Calculated properties

Within LDA, a (0001) surface slab of Ag₂In₃ (about 12 Å thick, with Sb for the outermost In) is found to have a work function Φ of 4.55 eV.

Within HSE06, MgZnO2 (space group P4/mmm) is found to have a computed bandgap of 3.50 eV. In the lab, MgZnO2 (alloy, P63mc) shows a band gap of 4.5 eV (film).

Within r2SCAN, Ag substituting for Mg in Mg2SiO4 (space group Fd-3m) (1 in 16) is found to have a total magnetic moment per cell of 1 μB and a highest spin magnetic moment among all atomic sites of 0.406 μB.

CoCrS₂Br₂ (space group Pmm2) was studied in LDA (remark: doubtful: it includes the strain energy of another functional's geometry), where its ΔE_f equals -0.76 eV/atom.

Within PBE+D3(BJ), Ba₂OS (11-20) (space group R-3m) (8.3 Å film) is found to have a conduction band minimum below the vacuum level of 0.52 eV.

Within PBEsol, a neutral La vacancy in rhombohedral LaOF (space group R-3m) (24-atom cell) is found to have a total magnetic moment per cell of 3 μB and a highest spin magnetic moment among all atomic sites of 0.554 μB.

Cu₃Sn (0001) (space group P6₃/mmc) (4.3 Å film) was studied in PBEsol, where its surface energy σ equals 1.14 J m-2.

A sheet of MnBi2Te4 (space group R-3m) (1 layer) was studied in TPSS, where its magnetic moment equals 0.71 μB/atom.

A sheet of AlCl3 (space group C2/m) (4 layers) was studied in r²SCAN+D4, where its energy of cleavage equals 0.16 J m-2.

Cr₃S₄ (0 0 1) (space group C2/m) (5.2 Å film) was studied in PBEsol (remark: not the ground state), where its magnetic moment equals 0.21 μB/atom.

Within LDA, TiWC₂ (11-20) (space group R-3m) (7.6 Å film) is found to have a N(E) within ~0.2 eV of E_F of 0.512 states/eV per atom.

Within PBE, FeNiTe₂ (11-20) (space group P-3m1) (3.9 Å film) (remark: doubtful: it includes the strain energy of another functional's geometry) is found to have a surface energy σ of 0.20 J m-2.